Calculations on BeCd2ZnSe4 (R3m, #160) (on the lattice of BeCd2ZnS4) with HISS+SOC yield a calculated energy band gap of 2.47 eV. With r2SCAN meta-GGA, we obtain for Ga3AlP4 (P-4m2, #115) a calculated energy band gap of 1.88 eV. With WC, we obtain for zinc-blende GaN (F-43m) a calculated energy band gap of 1.59 eV. In experiments on GaN (F-43m), the band gap is 3.24 eV (zincblende, 300 K, direct). Calculations on LaOBr (P4/nmm, #129) (at 1 GPa) with DFT (PBEsol) yield a calculated energy band gap of 3.58 eV. When LaOBr (P4/nmm) at ambient pressure is measured, the optical gap is 5.35 eV (powder, diffuse reflectance edge).